Calculated properties

crystal & space group & case & method & remark & result & observed \\
\hline
Ag1 Ba2 Cu1 F2 Te2 & P-4m2, tetragonal & - & M06-2X & - & calculated smallest direct gap 5.106 eV & - \\
pyrite-type SnO$_2$ & Pa$\bar{3}$, #205 & +0.5% axial strain in the [111] direction & rigid-ion Morse (force field) & without LO-TO splitting & highest zone-center phonon 773 cm-1 & unstrained SnO2 (rutile (cassiterite), P42/mnm): highest zone-centre phonon 773 cm⁻¹ (Raman) \\